Simulation summary

crystal; symmetry; functional; result; observed
GaNTi2 MAX phase; -; PBE; "shear modulus of a randomly oriented polycrystal 110 GPa; E_iso 267 GPa; ν_iso 0.218; C11 299 GPa; C12 77.2 GPa; C13 97.7 GPa"; -
demicheleite-(Br) (BiBrS); Pnma; optB86b-vdW; ΔE_f -0.6 eV/atom; formation enthalpy = -168.2 kJ/mol (powder, 298 K, decomposition pressure measurements)